First-principles data

Crystal & Symmetry & Case & Method & Remark & Result & experiment \\
\hline
K$_2$Cs$_2$SSe & P4mm & - & r2SCAN & - & electron band mass 0.38 m_0 & - \\
Au$_2$ZnSiSe$_4$ & I-4 & - & HSE06 & - & formation enthalpy -0.34 eV per atom & - \\
La$_2$Mn$_4$AlGa$_3$C$_2$ & I4mm & - & r2SCAN & - & net spin moment 0.87 Bohr magnetons per atom & - \\
Y-Zr-Ir-Al compound YZrIr$_2$Al & I-4m2 & - & HSE06 & - & density of states within about 0.2 eV of the Fermi energy 0.587 states/eV per atom & - \\
molybdenum trioxide (MoO$_3$) & P6$_3$ & - & HSE06 & - & calculated minimum direct band gap 4.068 eV & MoO3 (orthorhombic alpha-MoO3, Pnma): smallest direct gap = 3.2 eV (nanostructure, diffuse reflectance spectroscopy) \\
MgZnS2 & P3m1 & at 2 GPa & mBEEF & - & calculated bandgap energy 3.44 eV & - \\
AlGeP & P3m1 & - & r²SCAN+SOC & - & formation enthalpy -0.44 eV per atom & - \\
Nb-Cr compound Nb$_3$Cr & P4/mmm & - & r2SCAN & without LO-TO splitting & highest-frequency Γ mode without LO–TO splitting 274 cm-1 & - \\
KMg4Sb3 & R-3m & - & PET-MAD-S 1.6+D3(BJ) (machine-learned potential) & without LO-TO splitting & highest-frequency Γ mode without LO–TO splitting 313 cm-1 & - \\
Zr$_3$SiSe & Cmcm & - & MACE-MPA-0 (machine-learned potential) & without LO-TO splitting & highest-frequency Γ mode without LO–TO splitting 327 cm-1 & - \\
Hf$_5$TiS$_6$ (hafnium titanium sulfide) & P-62m & (0001) in-plane biaxial strain of +1% & PET-OMAD-S (machine-learned potential) & - & lowest zone-center optical phonon frequency (negative if imaginary) 118.0 cm-1 & - \\
molybdenum monoarsenide (MoAs) & P6$_3$/mmc & - & PET-OMat-S (machine-learned potential) & - & lowest zone-center optical phonon frequency (negative if imaginary) 97.53 cm-1 & - \\
CdHgS2 & Pmc21 & - & r2SCAN & - & ρ$_{calc}$ 6.087 g/cm3; mean distance to the closest neighbouring atom 2.549 Å; a-axis lattice constant 4.183 Å; unit-cell edge length b 7.225 Å; lattice parameter c 6.808 Å; average distance from Cd to its 4 nearest neighbors 2.545 Å & - \\
barium nitride hydride (Ba$_2$NH) & R3m & - & HSE06 & - & a-axis lattice constant 3.936 Å; lattice parameter c 21.07 Å; ρ$_{calc}$ 5.104 g/cm3; mean distance to the closest neighbouring atom 2.791 Å & - \\
CuAuZnGeS$_4$ & I-4 & - & PBEsol & doubtful: the gap is so narrow that the bands may be inverted & hole effective mass m$_h$* harmonically averaged over directions 0.154 m_0 & - \\
V2SSe2Te & P3m1 & - & r²SCAN+SOC & - & density of states within about 0.2 eV of the Fermi energy 0.553 states/eV per atom; maximum spin magnetic moment on a single atom 1.494 μ_B; max. abs. orbital moment on a single atom 0.037 μ_B & - \\
trigonal Se & P3121 & -1% biaxial strain in the (0001) plane & r²SCAN+D3(BJ) & - & a-axis lattice constant 4.273 Å; ρ$_{calc}$ 4.932 g/cm3; strain perpendicular to the (0001) plane 0.462 % & unstrained Se (hexagonal A8, P3121): a = 4.366, c = 4.954 Å; unstrained Se (hexagonal, P3121): density = 4.8 g/cm³ (300 K) \\
Sc$_2$SSeH$_2$ & P-3m1 & - & MACE-MPA-0+D3(BJ) (machine-learned potential) & - & formation enthalpy -1.39 eV per atom & - \\
TaPt2Al & P4/mmm & - & PET-OMat-S (machine-learned potential) & - & c$_{44}$ 111.6 GPa; Hill-averaged Poisson ratio 0.334; longitudinal sound velocity v$_l$ (polycrystalline) 4.435 km/s; v$_t$ (polycrystal) 2.215 km/s; θ$_D$ from elastic constants 297.0 K & - \\
LiThNSe & R-3m & +2.25% shear, axes [11-20] and [1-100] & PBEsol & - & calculated bandgap energy 1.61 eV & - \\
Al$_2$PSb & Pmc2$_1$ & +2.4% uniaxial strain parallel to [001] & MACE-MPA-0 (machine-learned potential) & - & strain energy 5.301 meV/atom; tension-positive uniaxial stress 2.822 GPa & - \\
magnesium indium selenide (MgIn$_2$Se$_4$) & R-3m & - & r²SCAN+rVV10 & - & calculated minimum direct band gap 0.855 eV & - \\
Hf2PdCu & P4/mmm & - & PBEsol & - & density of states within about 0.2 eV of the Fermi energy 0.896 states/eV per atom; mean Fermi velocity ⟨v$_F$⟩ 3.443 10⁵ m/s; G$_{VRH}$ 38.36 GPa; Young's modulus (Voigt–Reuss–Hill average) 106.3 GPa; c$_{11}$ 188.8 GPa; c$_{12}$ 141.6 GPa & - \\
Ta-Rh-Al compound TaRhAl & Imma & - & r2SCAN & - & ρ$_{calc}$ 11.38 g/cm3; mean distance to the closest neighbouring atom 2.628 Å; a-axis lattice constant 5.056 Å; unit-cell edge length b 5.207 Å; lattice parameter c 6.892 Å; mean Rh-site bond distance (CN = 6) 2.536 Å & - \\
In$_3$AlN$_2$As$_2$ & R3m & - & LDA & doubtful: it includes the strain energy of another functional's geometry & formation enthalpy -0.11 eV per atom & - \\
In5GaSb6 & P-4m2 & - & PBEsol & - & c$_{44}$ 26.50 GPa; Hill-averaged Poisson ratio 0.299; Vickers hardness (empirical model) 3.070 GPa; longitudinal sound velocity v$_l$ (polycrystalline) 3.543 km/s; v$_t$ (polycrystal) 1.897 km/s; θ$_D$ from elastic constants 195.4 K & - \\
KSc2NbO6 & C2/m & on the lattice of KY2NbO6 & r2SCAN & - & lowest zone-center optical phonon frequency (negative if imaginary) -114.6 cm-1; one-third of the trace of the high-frequency dielectric tensor 4.117; n$_∞$ (orientational average) 2.029 & - \\
hexabromodisilane (SiBr$_3$) & R-3 & - & r²SCANh & - & calculated bandgap energy 5.35 eV & - \\
SnWMoS6 & Cm & +2% uniaxial strain along [010] & HSE06+D3(BJ) & - & calculated bandgap energy 0.95 eV & - \\
CsCl-type cobalt monosilicide & - & +1% uniaxial strain parallel to [001] & HSE06 & - & net spin moment 0.47 Bohr magnetons per atom & - \\
In$_2$Al$_3$P$_2$Sb$_3$ & R3m & at a pressure of 0.5 GPa & r2SCAN & - & relative volume variation -0.842 % & - \\
Hf-Ag-Zn-In compound HfAgZnIn & P4mm & - & HSE06 & without LO-TO splitting & highest-frequency Γ mode without LO–TO splitting 173 cm-1 & - \\